Formula	Space group	System	Method	Result	experimental value
Pb2CdUO6	P21/c	-	DFT (r2SCAN)	formation energy -2.09 eV/atom	-
aragonite-type lanthanum borate	-	-	DFT (r2SCAN)	theoretical band gap 5.25 eV	-
CsLiCl2	P4/nmm	-	DFT (r2SCAN)	electronic permittivity by r2SCAN 2.58	-
GaAs, doped with 10^17.8 cm⁻³ Be, grown at 800 °C with anion share 0.6	-	-	r2SCAN	log10 of the holes per cm³ 17.75; log10 of the compensating charge per cm³ 12.58; log10 of the solubility per cm³ 20.68; supersaturation -1.28 eV	-
AlHO	P213	-	hybrid DFT (HSE06)	theoretical band gap 6.78 eV	-
RbBe2F5	P4132	-	DFT (r2SCAN)	magnetic moment 0.00 μB/atom	-
Ge3Si2Te5	Cm	-	r2SCAN+D4	density 5.56 g/cm³	-
Pb3Ta2Nb2O13	Cm	point defect Tl_Pb	the study of a defect (r2SCAN, against HSE06's band edges, with one trapped carrier's self-interaction removed)	defect's formation energy in mid-gap, under the growth that favours it 0.18 eV; peak energy of the acceptor's emission 2.14 eV; defect's classical barrier to capture 1.58 eV	-
CeS	Fm-3m	-	DFT (r2SCAN)	theoretical band gap 0.00 eV	band gap 0 eV (cubic, metallic, no gap)
CaThPt3	Cmmm	-	r2SCAN+rVV10	volume 21.3 Å³/atom	-
Cu2ZnSiS4 (copper zinc silicon sulfide)	Pnma	-	r2SCAN+rVV10	formation energy -0.65 eV/atom	-
1.15 µm of AlInAs2, doped to 1e15 cm⁻³	-	-	DFT-PBEsol	energy above the binaries 10.8 meV per atom	-
BaAg4S3	P-1	-	r2SCAN+rVV10	theoretical least direct gap 1.32 eV	-
ThSi (thorium monosilicide)	Cmcm	(010)-oriented surface	DFT-PBE	work function 2.71 eV	-
AgS2(101)	Pnnm	-	DFT (r2SCAN)	work function 5.28 eV	-
VO(PO4) (vanadyl phosphate)	P4/n	(001)-oriented surface	r2SCAN+rVV10	semilocal ionisation energy 8.90 eV; semilocal electron affinity 6.56 eV	-
LuGaGeO5	Pbam	-	DFT (r2SCAN)	density 7.67 g/cm³; energy above competing phases 34 meV/atom; cohesive energy 5.72 eV/atom	-
skippenite (Bi2TeSe2)	R-3m	-	HSE06+D3	theoretical least direct gap 1.04 eV; density 8.08 g/cm³; energy above competing phases 40 meV/atom	density 7.94 g/cm³ (tetradymite structure, from X-ray cell); Bi2TeSe2 (alloy, R-3m): band gap 0.25 eV (ARPES at 10-80 K)
LuYF6	P-6	-	PBEsol, at the excited state's structure	depth of Ce³⁺'s 5d level below the conduction band 1.47 eV	-
Rb2Yb5Si12	P-4m2	-	r2SCAN+rVV10	density 5.17 g/cm³; energy above competing phases 41 meV/atom; cohesive energy 4.17 eV/atom; states at Fermi level 0.37 per eV per atom	-
CeIr	Cmcm	-	r2SCAN+rVV10	volume 21.5 Å³/atom	-
tr3-calcium disilicide(10-11)	-	-	DFT (r2SCAN)	surface energy 1.03 J/m2	-
CaAu(110)	Pnma	-	DFT-PBE	work function 3.08 eV	-
La2ThSi2	P4/mbm	-	r2SCAN+rVV10	largest atomic moment 0.30 μB; magnetisation 0.12 T; size of the spin polarisation at Fermi level 18 %; lead of parallel spins over the best other order 7 meV per magnetic atom	-